Calculated properties

formula, symmetry, case, method, result, expt.
BN, Fmm2, at 2 GPa, GW (G0W0 from HSE06), calculated min. direct gap 6.854 eV, "BN (hexagonal (h-BN), P63/mmc): smallest direct gap 6.4 eV (film, 300 K, photocurrent spectroscopy)"
BeZnSTe, R3m, -, PBEsol on HSE06 bands with spin–orbit coupling, "orientation-averaged electron mobility at 300 K 116.1 cm²/Vs; electron mobility in the ab plane at 300 K 98.96 cm²/Vs; c-axis electron mobility at 300 K 150.5 cm²/Vs; μ_n (∥ stress, 300 K) 150.5 cm²/Vs; average μ_e perpendicular to the stress direction at T = 300 K 98.96 cm²/Vs; directionally averaged hole mobility at 300 K 188.5 cm²/Vs", -